Simulation summary

IrK₂At₆ (space group No. 128)
functional: r2SCAN+rVV10
theoretical energy gap: 0.0 eV

AuCuRb₂Br₆ (space group No. 12)
functional: HSEsol
heat of formation: -1.0 eV/atom

Cr₃F₇ (space group No. 2)
functional: r2SCAN+U
density: 3.07 g cm⁻³
energy above the convex hull of competing phases: 59 meV/atom

Mn5Fe2Ir9 (space group I4/mmm)
functional: r2SCAN meta-GGA
density: 16.14 g cm⁻³
energy above the convex hull of competing phases: 49 meV/atom
cohesive energy: 5.90 eV/atom
D(EF): 0.75 per eV per atom

MoLiF₄ (space group No. 12)
functional: r2SCAN meta-GGA
density: 4.01 g cm⁻³
energy above the convex hull of competing phases: 24 meV/atom
cohesive energy: 4.56 eV/atom

Y₂Te₂S (space group No. 166)
functional: r2SCAN+rVV10
net magnetic moment μ: 0.0 μ_B/atom

wurtzite CdSe (space group P63mc)
functional: DFT (PBE)
net magnetic moment μ: 0.0 μ_B/atom

SnNi₂Gd₂ (space group No. 71)
functional: r2SCAN meta-GGA
density: 9.02 g cm⁻³
energy above the convex hull of competing phases: 27 meV/atom
cohesive energy: 4.67 eV/atom
D(EF): 0.61 per eV per atom

La2ZnSi3 (space group P-6m2)
functional: r2SCAN meta-GGA
heat of formation: -0.8 eV/atom

HfCs₄S₄ (space group No. 114)
functional: DFT (PBE)
heat of formation: -1.4 eV/atom

RhFeSr₂O₆ (space group No. 12)
functional: r2SCAN+U
heat of formation: -2.1 eV/atom

NiLaSrO₄ (space group No. 65)
functional: r2SCAN+U
theoretical smallest valence-to-conduction band separation at the same k-point: 0.20 eV

Al₂AgLiS₄ (space group No. 82)
functional: r2SCAN+rVV10
density: 3.04 g cm⁻³
energy above the convex hull of competing phases: 0 meV/atom
cohesive energy: 4.26 eV/atom

MgNa₆F₈ (space group No. 225)
functional: r2SCAN meta-GGA
theoretical energy gap: 7.4 eV

CePt2B (space group P6222)
functional: DFT (PBE)
average volume per atom: 17 Å^3/atom
lab value: volume 17.15 Å³/atom (diffraction)

SrYCuTe3 (space group Cmcm)
functional: HSE06 hybrid DFT
theoretical energy gap: 1.2 eV